Simulation summary

PET-OMat-S (machine-learned potential) predicts that Fe8SnGeSi6 in R3, No. 146 has an isotropic shear modulus μ (Hill approximation) of 105.7 GPa, an isotropic Young's modulus in the Voigt–Reuss–Hill (VRH) scheme of 264.9 GPa, a single-crystal elastic constant C11 of 320.8 GPa, a single-crystal elastic constant C12 of 109.6 GPa, a single-crystal elastic constant C13 of 104.7 GPa and a single-crystal elastic constant C33 of 330.4 GPa.
optB86b-vdW predicts that Al at the Si position (next to 3 Co, 1 Ni and 1 Si) in HfCoNiSi2 in C2/m, No. 12 (substitution level 1/12) (remark: doubtful: it includes the strain energy of another functional's geometry) has a substitutional energy of 1.0 eV.
HSE06@PBE predicts that a (110)-oriented slab of BaTe (barium telluride) (~10 Å thick, outermost Ba replaced by Sr) has an ionization potential of 4.8 eV.
TPSS gives the alpha-quartz germanium dioxide(0001) surface in P3221, No. 154 (thickness t = 7.6 Å) (remark: doubtful: it includes the strain energy of another functional's geometry) a surface energy per unit area of 0.9 J/m^2.
HSE06@PBE gives the C-type lutetium pyrosilicate(110) surface (thickness t = 15.8 Å) a calculated energy gap of 6.0 eV. Experimentally, bulk Lu2Si2O7 (C2/m) has an optical gap of 7.15 eV (10 K, exciton peak in synchrotron VUV luminescence excitation).
GFN1-xTB (tight binding) gives SnGeSi14 in Cm (remark: doubtful: the gap is so narrow that the bands may be inverted) a hole eff. mass (directional harmonic avg.) of 0.267 m_e.
DFT-PBE predicts that Cd at the Fe position (site 1 of 2) in LaBiFe2O6 in R3, No. 146 (substitution level 1/6) has a lattice constant a of 5.648 Å, a c-axis lattice parameter of 14.15 Å, a doped-site bond distance d_avg, averaged over the 6 nearest neighbours of 2.274 Å and a change in cell volume per atom of 3.737 %.
DFT-HSE06 predicts that sulphotsumoite (Bi3Te2S) has a calculated electronic gap between occupied and empty levels of 0.084 eV.